We ran r²SCAN on LaNi2SnSb (space group P4/nmm) and found that its volume is 20.1 Å^3/atom. Experimentally, BaBrF (P4/nmm) has a volume of 25.20 Å³/atom (diffraction). When PbFCl-type barium fluorobromide is calculated with r²SCAN, the volume is 25.5 Å^3/atom. We ran r²SCAN on Ti6Co7Ga16 (space group I4/mmm) and found that its volume is 13.8 Å^3/atom. We ran r2SCAN+rVV10 on Mg4MnTe4Se (space group I-4) and found that its volume is 31.4 Å^3/atom. We ran r2SCAN+rVV10 on SrHg2In2 (space group I4/mmm) and found that its volume is 26.6 Å^3/atom. When dinickel germanide (Ni2Ge) (space group Pnma) is calculated with r²SCAN, the volume is 11.6 Å^3/atom. We ran PBE0 on Be15FeO16 (space group Cm) and found that its volume is 7.1 Å^3/atom. We ran r2SCAN+rVV10 on RbNa2P (space group Pmmn) and found that its volume is 29.3 Å^3/atom. Experimentally, Sb2O(SO4)2 (P41212) has a volume of 14.23 Å³/atom (diffraction). When Sb2O(SO4)2 (space group P41212) is calculated with GGA-PBEsol, the volume is 14.9 Å^3/atom. We ran r2SCAN+rVV10 on KCr3S5 (space group C2/m) and found that its volume is 18.8 Å^3/atom. We ran HSE on TaV2O6 (space group P1) and found that its volume is 11.4 Å^3/atom. When MgMnSi2O6 (space group C2/c) is calculated with r2SCAN+U, the volume is 11.4 Å^3/atom. When ZnNi2WO6 (space group R3) is calculated with r²SCAN, the volume is 10.4 Å^3/atom. We ran r²SCAN on CsLu2CuSe4 (space group Cmcm) and found that its volume is 26.3 Å^3/atom. When TiAl8C7 (space group R-3m) is calculated with HSE, the volume is 11.2 Å^3/atom. When TaNb3 (space group Fm-3m) is calculated with r²SCAN, the volume is 18.0 Å^3/atom.